crystal & space group & case & experiment & theory & remark & result \\
\hline
CaLaPdCu & #216 & - & - & r2SCAN meta-GGA & - & electronic density of states near the Fermi level (within about 0.2 eV) 0.628 states/eV per atom; mean Fermi speed 5.227 10⁵ m/s; Drude ħω_p (rms average over x, y and z) 4.591 eV; direction-averaged resistivity scaling figure of merit (ρ$_{0λ}$) 12.73 10⁻¹⁶ Ω m² \\
MgTa2S6 & Imm2 & - & - & r²SCAN+rVV10 & doubtful: it includes the strain energy of another functional's geometry & E$_{f}$ -1.1 eV atom⁻¹ \\
Nb$_{4}$ZnC$_{2}$S & #187 & - & - & SevenNet-0 (machine-learned potential) & - & C44 50.14 GPa; isotropic Poisson ratio (VRH) 0.345; v$_{L}$ (polycrystal) 5.459 km s⁻¹; transverse acoustic velocity v$_{T}$ in polycrystalline form 2.656 km s⁻¹; θ$_{D}$ from the mean sound velocity 363.8 K \\
Ge$_{9}$C & #160 & uniaxially strained by +0.8% along [0001] & - & DFT-LDA & - & electronic density of states near the Fermi level (within about 0.2 eV) 0.076 states/eV per atom \\
Zn2SiO4 & I-42d & - & Zn2SiO4 (R-3): volume = 12.42 Å³/atom (diffraction) & rigid-ion Morse (force field) & - & mean atomic volume 11 Å3/atom \\
FePt$_{4}$ & #12 & - & - & HSE06 hybrid DFT & - & computed bandgap energy 0.0 eV \\
Fr3TeS & P-6 & - & - & PET-MAD-S 1.6 (machine-learned potential) & - & mean atomic volume 47 Å3/atom \\
In$_{2}$GaAs$_{3}$ & #156 & at the lattice parameters of In$_{2}$GaP$_{3}$ & - & r2SCAN meta-GGA & without LO-TO splitting & maximum zone-center phonon frequency (no LO-TO splitting) 296 1/cm \\
Ga$_{5}$P$_{3}$Sb$_{2}$ & #160 & (11$\bar{2}$0) biaxial strain, ε = +3% & - & r2SCAN meta-GGA & - & mean atomic volume 25 Å3/atom \\
Sc$_{3}$AlN$_{4}$ & #139 & - & - & mBEEF & - & mean atomic volume 11 Å3/atom \\
InGa$_{4}$Sb$_{5}$ & #160 & 3 GPa & - & PET-OMAD-S (machine-learned potential) & - & softest optical mode frequency at q = 0 (negative if unstable) 23.38 1/cm \\
Ag2TiSeTe2 & Cmc21 & - & - & r2SCAN meta-GGA & - & mean atomic volume 29 Å3/atom \\